Benchmark for KMnF4·H2O (C2/c)

Volume
- calculated, r²SCAN+U: 11.82 Å³/atom
- experiment: 11.75 Å³/atom (diffraction)
- experiment: 12.18 Å³/atom (diffraction)